{"formula": "Ti4CrN4", "sg": "I4/m", "xc": "r²SCAN", "total magnetic moment per atom [Bohr magnetons per atom]": 0.14}
{"formula": "orthorhombic BeCdSe2(010)", "sg": "#33", "case": "11.9 Å thick", "xc": "HSE12s", "EA [eV]": 3.32}
{"formula": "orthorhombic Pt2SnBi", "sg": "#59", "xc": "WC", "remark": "doubtful: it includes the strain energy of another functional's geometry", "heat of formation [eV per atom]": -0.32}
{"formula": "tetragonal ZrTa3C4", "sg": "#139", "case": "point defect V(Zr)[0], 32-atom simulation cell", "xc": "r2SCAN+D3(BJ)-ATM+SOC", "mean density of states in a window of roughly ±0.4 eV centred on EF [states/eV per atom]": 0.232}
{"formula": "Mg2Ir3Zn3", "sg": "Amm2", "xc": "SCAN+rVV10", "remark": "doubtful: it includes the strain energy of another functional's geometry", "heat of formation [eV per atom]": -0.29}
{"formula": "tetragonal Hf2IrSi2(100)", "sg": "#127", "case": "9.3 Å thick", "xc": "HSE", "remark": "doubtful: it includes the strain energy of another functional's geometry", "surface energy per unit area [J m-2]": 2.24}
{"formula": "tetragonal Li2AgAsSe4", "sg": "#121", "xc": "vdW-DF-C09", "atomic volume [A^3/atom]": 24.3}
{"formula": "Sr4RhAg", "case": "thin (010)-oriented layer, thickness ≈ 14 Å, indices referred to the ordered cell, Ba substituted for the outermost Sr", "xc": "GGA-PBEsol", "mean nearest-neighbour distance [Å]": 3.115, "vertical distance between the top and bottom atoms [Å]": 12.24, "nearest-neighbor distance between a substituted site and the rest of the film [Å]": 3.119}
{"formula": "Ca4LaY3Ir4Zn4", "sg": "C2", "xc": "SevenNet-l3i5 (machine-learned potential)", "Voigt–Reuss–Hill shear modulus [GPa]": 20.79, "E_Hill [GPa]": 56.26, "highest zone-center phonon frequency of the computed cell [cm-1]": 202.5, "mixing enthalpy with respect to Amm2 CaLaIrZn and Amm2 CaYIrZn [meV atom⁻¹]": 0.533, "VRH Poisson's ratio": 0.353, "polycrystalline longitudinal sound velocity [km s⁻¹]": 3.626}
{"formula": "monoclinic Li2YBiTe4", "sg": "#10", "case": "point defect Li(Te)[0] (next to 2 Bi, 3 Li and 1 Y), supercell size: 32 atoms, reference: pure elements", "xc": "r2SCAN+D3(BJ)", "formation energy E_f [eV]": 1.65}
{"formula": "trigonal ZrTi2SnS8", "sg": "#156", "xc": "r2SCAN+D3(BJ)", "calculated largest energy gap near the Fermi level [eV]": 0.613, "calculated E_LUMO − E_HOMO [eV]": 0.613}
{"formula": "tetragonal TiSiC2", "sg": "#115", "case": "point defect V(C)[0] (next to 2 Si and 2 Ti), supercell size: 32 atoms, reference: pure elements", "xc": "vdW-DF-cx", "remark": "doubtful: it includes the strain energy of another functional's geometry", "formation energy E_f [eV]": 1.49}
{"formula": "2H-gold", "xc": "HSE03", "calculated band gap [eV]": 0.00, "measured": "Au (Fm-3m): band gap 0 eV (a metal, no gap)"}
{"formula": "orthorhombic Pd8Te7Cl", "sg": "#25", "case": "intermediate pair", "xc": "r²SCAN", "mean density of states in a window of roughly ±0.4 eV centred on EF [states/eV per atom]": 0.532}
{"formula": "hexagonal Hf4GaSnN2", "sg": "#187", "case": "point defect Ta(Hf) (site 2 of 2), substitution level 1/16", "xc": "rev-vdW-DF2", "mean density of states in a window of roughly ±0.4 eV centred on EF [states/eV per atom]": 0.378}
{"formula": "tetragonal BeHgGeSe4", "sg": "#82", "case": "point defect Ge(Be)[0], supercell size: 35 atoms, reference: pure elements", "xc": "r2SCAN+D3(BJ)-ATM", "remark": "doubtful: it includes the strain energy of another functional's geometry", "formation energy E_f [eV]": 2.28}